Calculated properties

NaCl-type SrTe by GW (G₀W₀@r2SCAN) -> calculated band gap 3.2 eV; vs experiment: smallest direct gap 3.6 eV (optical spectroscopy)
CoNiSi₂ (cobalt nickel silicide) (space group Pmc2₁, #26) by DFT-r2SCAN -> calculated band gap 0.0 eV
AsSCl (space group P3m1, #156), on the lattice of SbSCl by HSE06+D3(BJ) -> calculated band gap 1.7 eV
In2Ga2P3As (space group Cmm2), on the lattice of In2Ga2P3Sb by M06-SX -> calculated band gap 1.1 eV